formula; space group; case; theory; remark; result; measured
Sc3Cu; Immm; (010) surface, 9.5 Å film; r²SCAN; -; N(E) within ~0.2 eV of EF 1.599 states/eV per atom; -
La2Zr2O7; Fd-3m; H substituting for O (next to 4 La), 1 in 28; r2SCAN+rVV10; -; "theoretical widest band gap in the vicinity of the Fermi level 2.957 eV; theoretical energy of the lowest unoccupied state relative to the highest occupied state 0.919 eV"; -
La5P4As; -; (001) film, about 11 Å thick ({110} on the underlying cubic axes), with Nd for the outermost La; PBEsol; -; workfunction 3.51 eV; -
Ru5Pt (11-20); P-6m2; 8.1 Å slab; PBEsol; -; surface energy σ 3.54 J m-2; -
Ag2AlGaTe4; P21; -; PBEsol; -; cell volume per atom 28.9 A^3/atom; -
Mg5La6Ag; Cmmm; neutral silver-on-lanthanum antisite defect (14-fold site), 36 atoms per supercell, pure elements as reference; r2SCAN+SOC; doubtful: it includes the strain energy of another functional's geometry; E_f 1.08 eV; -
SrTe (10-10); P63/mmc; 8.0 Å slab; evGW0@PBEsol; -; theoretical electronic band gap 4.07 eV; bulk SrTe (Fm-3m): smallest direct gap = 3.6 eV (optical spectroscopy)
LaAuS2; C2/m; substitutional hafnium on the lanthanum site, sublattice concentration 1/9; PBEsol; -; energy of substitution 2.04 eV; -